## gallium antimonide (GaSb)
PBEsol on HSE06 bands with spin–orbit coupling results
electron mobility at 300 K (mean over directions): 33630 cm²/(V s)
hole mobility at 300 K (mean over directions): 929.3 cm²/(V s)
expt.: electron mobility 5000 cm²/(V s) (295 K), hole mobility 1400 cm²/(V s) (cubic, 300 K)